DFT results

DFT-PBEsol run on (010)-oriented HfMoP₂ surface (Imm2), 5.1 Å film finished: work function Φ = 4.42 eV
DFT-PBEsol run on Ta2O5 (Cmmm) finished: cell length a = 3.845 angstrom, b lattice parameter = 13.02 angstrom, c-axis lattice parameter = 3.865 angstrom, crystallographic density Dx = 7.585 g/cm³, average distance from each atom to its closest neighbor = 1.936 angstrom, minimum distance between any two atoms = 1.903 angstrom; vs experiment: Ta2O5 (rhombic): density 8.2 g/cm³
PET-OMAD-S (machine-learned potential) run on GeSiC2 (R3m), (11-20) surface, 4.8 Å film finished: γ_surf = 1.98 J/m2
DFT-r2SCAN run on (10-10)-oriented Hf₃As₂S₃ surface (P-62m), 18.5 Å film finished: near-Fermi-level density of states (DOS, window half-width ≈ 0.2 eV) = 0.114 states/eV per atom
DFT (LDA) run on TaNb₂CN₂ (Immm) finished: bulk modulus = 344 GPa
SevenNet-l3i5 (machine-learned potential) run on Eu₄Cl₅F₃ (P-43m) finished: cell volume per atom = 24.2 A^3/atom
PET-OMat-S (machine-learned potential) run on Ag₂P₂Te₅S (C2) (remark: doubtful: it relaxed to a cell whose proportions differ from the given one's by over 8%) finished: enthalpy of formation = 0.04 eV/atom
DFT-r2SCAN run on rock-salt hafnium mononitride (Fm-3m), O_N, 1 in 27 (remark: doubtful) finished: energy of substitution = -0.84 eV
r²SCAN+rVV10 run on FeSb₂ (iron diantimonide) (Pnnm) finished: near-Fermi-level density of states (DOS, window half-width ≈ 0.4 eV) = 0.413 states/eV per atom
LAK run on La2Ni4Si3Ge (Amm2) (remark: doubtful: it includes the strain energy of another functional's geometry) finished: mixing enthalpy with respect to I4/mmm LaNi₂Ge₂ and I4/mmm LaNi₂Si₂ = -1.402 meV atom⁻¹
DFT-PBE run on (100)-oriented CoCu surface (C2/m), 8.2 Å film finished: γ_surf = 1.65 J/m2
MACE-MPA-0 (machine-learned potential) run on CaZnCu₄ (P-6m2) finished: cell volume per atom = 15.8 A^3/atom
PET-MAD-S 1.6 (machine-learned potential) run on TaGe₂Sb (R3m) finished: enthalpy of formation = 0.23 eV/atom
DFT-PBEsol run on ZrO₂ (zirconium dioxide) (Ccce), F_O, under -3.6% of biaxial strain in the (110) plane, 1 in 16 (remark: doubtful: the moment doesn't fit the electron count, so bands are partly filled on this k-mesh) finished: net μ_spin per cell = 0.531 μB, largest local spin magnetic moment μ_spin = 0.072 μB
SevenNet-l3i5 (machine-learned potential) run on Ni₆In₂BiSb (Pmm2) finished: enthalpy of formation = -0.04 eV/atom
DFT (LDA) run on CuNiSe2 (P3m1) finished: near-Fermi-level density of states (DOS, window half-width ≈ 0.4 eV) = 0.560 states/eV per atom
DFT-r2SCAN run on Si₅C₄Ge (Cm) finished: near-Fermi-level density of states (DOS, window half-width ≈ 0.4 eV) = 0.093 states/eV per atom
r²SCAN+D3(BJ) run on BeCdSn₂P₄ (I-4) finished: computed widest DOS gap near the Fermi level EF = 1.198 eV, computed E_gap (HOMO-LUMO) = 1.198 eV
PBE+D3(BJ) run on InGaSSe (P3m1), Br substituting for S (next to 3 In), 1 in 8 (remark: doubtful: the moment doesn't fit the electron count, so bands are partly filled on this k-mesh) finished: net μ_spin per cell = 0.555 μB, largest local spin magnetic moment μ_spin = 0.051 μB
AM05 run on ZnCdHfSnO6 (R3) finished: hole eff. mass (directional harmonic avg.) = 2.116 m_e
MACE-MPA-0 (machine-learned potential) run on Zr₂Ga (I4/mcm) finished: enthalpy of formation = -0.47 eV/atom; vs experiment: formation enthalpy -160.2 kJ/mol (powder, high-temperature direct synthesis calorimetry)
DFT-PBEsol run on MgGeAs2 (I-42d) finished: shear modulus (VRH average) = 24.87 GPa, E_Hill = 65.17 GPa, C11 = 85.84 GPa, C12 = 43.86 GPa, C13 = 47.73 GPa, C33 = 67.51 GPa
DFT-PBE run on (001)-oriented Cu₃Zn₂ surface (Immm), 20.0 Å film finished: near-Fermi-level density of states (DOS, window half-width ≈ 0.2 eV) = 0.284 states/eV per atom
DFT-PBE run on Nb2WMo2 (R-3m), (10-11) surface, 11.3 Å film finished: computed E_gap = 0.00 eV
DFT-PBEsol run on Ca₃PI₃ (I4₁32), Cuᵢ×, 28-atom cell, from the pure elements finished: defect formation enthalpy ΔHf = 1.87 eV
DFT-PBEsol run on ScInO₃ (R32) (remark: doubtful) finished: hole eff. mass (directional harmonic avg.) = 1.382 m_e
DFT-PBEsol run on InGaBi2 (P-4m2), (001) surface, 4.8 Å film finished: γ_surf = 0.32 J/m2
SCAN run on (10-10)-oriented InAlS₃ surface (R-3), 7.3 Å film finished: valence band maximum below the vacuum level = 6.68 eV
HSE06@PBE run on (11-20)-oriented BeZn₂S₃ surface (P3m1), 3.7 Å film finished: computed smallest direct gap = 4.570 eV
DFT-r2SCAN run on Ga₂BAs₃ (P3m1), V_B×, 24-atom cell finished: average outward movement of the atoms coordinating the defect site = -0.063 angstrom, maximum host-atom displacement Δr_max = 0.599 angstrom
LAK run on C15 ZrV₂ (Fd-3m), Ti_Zr, 12.5% Ti (remark: doubtful) finished: near-Fermi-level density of states (DOS, window half-width ≈ 0.4 eV) = 1.906 states/eV per atom
DFT-PBE run on chalcopyrite MgSnP₂, V_P×, 32-atom cell, from the pure elements finished: defect formation enthalpy ΔHf = 1.77 eV